2H-SiC [No. 186]
functional: MEAM (force field)
speed of sound (shear waves, polycrystal): 6.724 km/s
elastic Debye temperature θ_D: 1019 K
experiment: SiC (3C, F-43m): Debye temperature = 1200 K (300 K); SiC (phase not stated): transverse speed of sound = 7.5 km/s (ceramic, 298 K, hot-pressed)

WO3 [P4/nmm]
functional: PBEsol
speed of sound (shear waves, polycrystal): 3.789 km/s
elastic Debye temperature θ_D: 521.7 K
experiment: WO3 (phase not stated): Debye temperature = 380 K (1 to 55 K, calorimetric, heat capacity)

In2CuAgSe4 [No. 40]
functional: PET-OMat-S (machine-learned potential)
speed of sound (shear waves, polycrystal): 1.679 km/s
elastic Debye temperature θ_D: 186.8 K

wurtzite BP
functional: PBEsol
speed of sound (shear waves, polycrystal): 7.390 km/s
elastic Debye temperature θ_D: 1067 K
experiment: BP (adamantine, F-43m): Debye temperature = 975 K (single crystal)

GaBAsSb [R3m]
functional: PBE
speed of sound (shear waves, polycrystal): 3.179 km/s
elastic Debye temperature θ_D: 378.4 K

HgCsSb [No. 194]
functional: PBE
remark: doubtful: the smearing may have much effect on the result
speed of sound (shear waves, polycrystal): 1.226 km/s
elastic Debye temperature θ_D: 116.9 K

LuScO3 [No. 146]
functional: MACE-MPA-0 (machine-learned potential)
speed of sound (shear waves, polycrystal): 3.409 km/s
elastic Debye temperature θ_D: 484.6 K

Al3AsSb2 [I-4m2]
functional: PBEsol
speed of sound (shear waves, polycrystal): 2.772 km/s
elastic Debye temperature θ_D: 305.9 K

Sc2In3AlN6 [Fmmm], Fmmm order with 67% unlike pairs
functional: PET-MAD-S 1.6 (machine-learned potential)
speed of sound (shear waves, polycrystal): 4.434 km/s
elastic Debye temperature θ_D: 648.4 K

2H-AlP
functional: GFN1-xTB (tight binding)
speed of sound (shear waves, polycrystal): 4.075 km/s
elastic Debye temperature θ_D: 485.4 K
experiment: AlP (F-43m): Debye temperature = 687 K (300 K)

MoWSiN [No. 25]
functional: PBE
speed of sound (shear waves, polycrystal): 3.057 km/s
elastic Debye temperature θ_D: 434.6 K

Zn2MgSe3 [No. 44]
functional: PBEsol
speed of sound (shear waves, polycrystal): 2.203 km/s
elastic Debye temperature θ_D: 256.3 K

In4YN5 [No. 12]
functional: PBEsol
speed of sound (shear waves, polycrystal): 3.487 km/s
elastic Debye temperature θ_D: 492.1 K

Ga3P2As [No. 156]
functional: PBE
speed of sound (shear waves, polycrystal): 3.285 km/s
elastic Debye temperature θ_D: 387.8 K

TaScO4 [No. 30]
functional: r2SCAN+rVV10
speed of sound (shear waves, polycrystal): 3.376 km/s
elastic Debye temperature θ_D: 497.7 K

Pd [Fm-3m]
functional: PBE
speed of sound (shear waves, polycrystal): 2.000 km/s
elastic Debye temperature θ_D: 269.9 K
experiment: transverse speed of sound = 1900 m/s (fcc), Debye temperature = 275 K (fcc, calorimetric, approximate)

Al7P6As [R3m]
functional: LDA
speed of sound (shear waves, polycrystal): 4.294 km/s
elastic Debye temperature θ_D: 521.0 K

MnKAs [No. 129]
functional: PBEsol
speed of sound (shear waves, polycrystal): 2.160 km/s
elastic Debye temperature θ_D: 247.9 K

bcc Sb
functional: PBE+D3(BJ)
speed of sound (shear waves, polycrystal): 1.828 km/s
elastic Debye temperature θ_D: 204.5 K
experiment: Sb (rhombohedral, R-3m): Debye temperature = 200 K (298 K, calorimetric); Sb (α-As type, R-3m): transverse speed of sound = 1800 m/s

WC-type NbN [No. 187]
functional: PBE
speed of sound (shear waves, polycrystal): 5.135 km/s
elastic Debye temperature θ_D: 762.2 K
experiment: NbN (hexagonal epsilon-NbN, P63/mmc): transverse speed of sound = 4.91 km/s (ceramic, 300 K, ultrasonic interferometry); NbN (phase not stated): Debye temperature = 309 K

MgSiAs2 [No. 33]
functional: PBEsol
speed of sound (shear waves, polycrystal): 2.725 km/s
elastic Debye temperature θ_D: 317.0 K

B6N5As [No. 8]
functional: GFN1-xTB (tight binding)
speed of sound (shear waves, polycrystal): 7.665 km/s
elastic Debye temperature θ_D: 1305 K

AlGaInP3 [No. 156]
functional: PBEsol
speed of sound (shear waves, polycrystal): 3.259 km/s
elastic Debye temperature θ_D: 386.1 K

Ge5Si9 [R3m]
functional: PBE
speed of sound (shear waves, polycrystal): 4.116 km/s
elastic Debye temperature θ_D: 486.6 K

SiGe [Pmma]
functional: PBE
speed of sound (shear waves, polycrystal): 3.813 km/s
elastic Debye temperature θ_D: 447.8 K

InAlN2 [P3m1]
functional: LDA
speed of sound (shear waves, polycrystal): 3.779 km/s
elastic Debye temperature θ_D: 538.8 K

SnSi5Ge6 [No. 25]
functional: GFN1-xTB (tight binding)
speed of sound (shear waves, polycrystal): 2.987 km/s
elastic Debye temperature θ_D: 345.1 K

Rh [Fm-3m]
functional: PBE
speed of sound (shear waves, polycrystal): 3.569 km/s
elastic Debye temperature θ_D: 488.9 K
experiment: transverse speed of sound = 3470 m/s, Debye temperature = 478 K (from the low-temperature heat capacity, on a sample of 99.98% purity)

GaAlAsSb [Pmm2]
functional: r²SCAN
speed of sound (shear waves, polycrystal): 2.869 km/s
elastic Debye temperature θ_D: 320.4 K

HfGeSi2O8 [No. 47]
functional: PBEsol
speed of sound (shear waves, polycrystal): 4.655 km/s
elastic Debye temperature θ_D: 727.8 K

TaZr [No. 65]
functional: PBEsol
speed of sound (shear waves, polycrystal): 1.732 km/s
elastic Debye temperature θ_D: 216.7 K

diamond-cubic Ge [No. 227]
functional: PET-MAD-S 1.6 (machine-learned potential)
speed of sound (shear waves, polycrystal): 2.617 km/s
elastic Debye temperature θ_D: 304.2 K
experiment: transverse speed of sound = 3.1 km/s (293 K), Debye temperature = 374 K (pure)